Calculated properties

Within r2SCAN meta-GGA, Y2Co3Ru (R-3m) is found to have a crystal density of 7.76 g/cc, a formation energy ΔEcp relative to the most competing phases of 22 meV per atom, a cohesive energy of 4.96 eV/atom and an electronic density of states at the Fermi level N(EF) of 0.51 per eV per atom.
Fe3Al (I4/mmm) was studied in r2SCAN meta-GGA, where its crystal density equals 6.66 g/cc, its formation energy ΔEcp relative to the most competing phases equals 30 meV per atom, its cohesive energy equals 4.55 eV/atom and its electronic density of states at the Fermi level N(EF) equals 0.53 per eV per atom. Experimentally, Fe3Al (DO3, Fm-3m) has a density of 6720 kg/m³ (nominal Fe3Al, alloy listed with about 2.5 wt% Cr and 1 wt% Nb).
Within Boltzmann equation in r2SCAN+rVV10, ordered Sr0.5Ca0.5O2 (C2) is found to have a Wigner coherence term as a fraction of the total lattice thermal conductivity at room temperature (r2SCAN, Boltzmann transport) of 4.00 %, a max-to-min anisotropy ratio of the phonon thermal conductivity at room temperature from r²SCAN BTE calculations of 1.20, a minimum principal component of κph(300 K) from the BTE at the r²SCAN level of 5.06 W m⁻¹ K⁻¹, an average phonon linewidth-to-frequency ratio at room temperature from the Boltzmann transport equation with r2SCAN of 2.00 % and a BTE-calculated mean phonon thermal conductivity κph at room temperature using the r²SCAN functional of 5.50 W m⁻¹ K⁻¹.
Within a fit to the RPA's screening (on r2SCAN's bands), Al4CO4 (Cmc2_1) is found to have a range-separation parameter μ of 1.31 Å⁻¹.
Within r2SCAN meta-GGA, Nb2MoB2(211) surface (P4/mbm) is found to have an E_vac − EF of 4.1 eV.
Mg2Pd3Sb (P-3m1) was studied in Meep, on r2SCAN, where its WGP ER (λ = 365 nm) equals 21.3 dB and its 365 nm transmittance as a wire-grid polarizer equals 64 %.
Pt2Te2Se (R-3m) was studied in r2SCAN meta-GGA, where its formation energy equals -0.4 eV/atom.
Within r2SCAN+rVV10, In4As3Se (I-42m) is found to have a crystal density of 5.37 g/cc, a formation energy ΔEcp relative to the most competing phases of 104 meV per atom, a cohesive energy of 3.14 eV/atom and an electronic density of states at the Fermi level N(EF) of 0.27 per eV per atom.
Within r2SCAN meta-GGA, FeB-type TiSi (Pnma) is found to have an average volume per atom of 15 Å3/atom.
Within r2SCAN meta-GGA, LiH2PO3 (Pna2_1) is found to have an average volume per atom of 10 Å3/atom.
Within r2SCAN meta-GGA, Ba2Mg6Si3 (P-62m) is found to have an average volume per atom of 26 Å3/atom.
Cu2HgSnTe3Se (Cm) (temperature: 300) was studied in Boltzmann equation in the hybrid HSE06, where its phonon ⟨Γ/ω⟩ at room temperature (HSE06, BTE) equals 3.23 % and its fractional contribution of the wave-like channel to κph at room temperature (BTE, HSE06 force constants) equals 3.42 %.
Within r2SCAN meta-GGA, Cu2MnAl Heusler alloy (Fm-3m) is found to have a largest atomic magnetic moment of 3.73 μB, a net magnetization of 0.86 T, a magnitude of the spin polarisation P at the Fermi energy of 9 % and a lowest energy among non-FM spin configurations, referenced to FM of 96 meV per magnetic atom. Experimentally, it has an ordered moment of 4 μB (Heusler, for Mn) and a saturation magnetisation of 0.912 T (0 K).
SrMgB2O5 (P21/c) was studied in r2SCAN meta-GGA, where its formation energy equals -3.0 eV/atom.
Within r2SCAN meta-GGA, B2 GdRh is found to have a modulus of rigidity of 30 GPa and a Young's modulus of 84 GPa.
MoPd7(001) surface (C2/m) was studied in r2SCAN meta-GGA, where its E_vac − EF equals 4.6 eV.
Within HSE06 hybrid DFT, chalcopyrite LiInSe2 (I-42d) is found to have a calculated E_gap of 2.6 eV. As measured, LiInSe2 (Pna21) has a band gap of 2.8 eV (295 K, optical absorption).
Within r2SCANh, tetragonal CaWO4 is found to have an average volume per atom of 13 Å3/atom. In experiments on it, the volume is 13.03 Å³/atom (diffraction).
Cu2NiSiO5 (C2/c) (temperature: 300, grain: 20) was studied in Boltzmann equation in r2SCAN+U (remark: without scattering by spins), where its orientation-averaged phonon thermal conductivity at room temperature from r²SCAN+U Boltzmann transport calculations equals 2.65 W m⁻¹ K⁻¹, its lattice thermal conductivity along the least conductive direction at room temperature (BTE, r2SCAN+U) equals 1.87 W m⁻¹ K⁻¹, its κ_lat anisotropy ratio (max/min) at room temperature from BTE calculations using r2SCAN with a Hubbard U correction equals 2.04 and its κl,avg at room temperature and grain size d = 20 nm from r²SCAN+U equals 1.69 W m⁻¹ K⁻¹.
MoBe (Cmcm) was studied in r2SCAN meta-GGA, where its total magnetic moment per atom equals 0.0 μ_B/atom.
Within r2SCAN meta-GGA, Pb2Ti3O8 (Cm) is found to have a modulus of rigidity of 53 GPa and a Young's modulus of 139 GPa.
Within r2SCAN meta-GGA, Cu3SiS4 (I-42m) is found to have an average volume per atom of 17 Å3/atom.
Within DFT (PBEsol), Zr2CuSb3 (P-4m2) is found to have a calculated E_gap of 0.0 eV.
Within r2SCAN meta-GGA, SrNiSn3 (I4mm) is found to have a crystal density of 6.79 g/cc, a formation energy ΔEcp relative to the most competing phases of 6 meV per atom, a cohesive energy of 3.65 eV/atom and an electronic density of states at the Fermi level N(EF) of 0.35 per eV per atom.